Simulation summary

compound; space group; theory; result; experimental value
Cu2GeS4; I-42m; DFT-PBEsol; density of states within about 0.2 eV of the Fermi level 0.771 states/eV per atom; -
Ti3Ga; Pm-3n; DFT-PBEsol; density of states within about 0.2 eV of the Fermi level 1.205 states/eV per atom; -
Ba2Ag2CoO2Se2; I4/mmm; rVV10; "density of states within about 0.2 eV of the Fermi level 0.444 states/eV per atom; spin polarisation near the Fermi level -73.27 %; largest spin moment on one atom 1.967 μB"; ordered moment = 3.97 μB (for Co, 5 K, powder neutron diffraction)
PbGe₅; P3m1; DFT-HSE06; density of states within about 0.2 eV of the Fermi level 0.064 states/eV per atom; -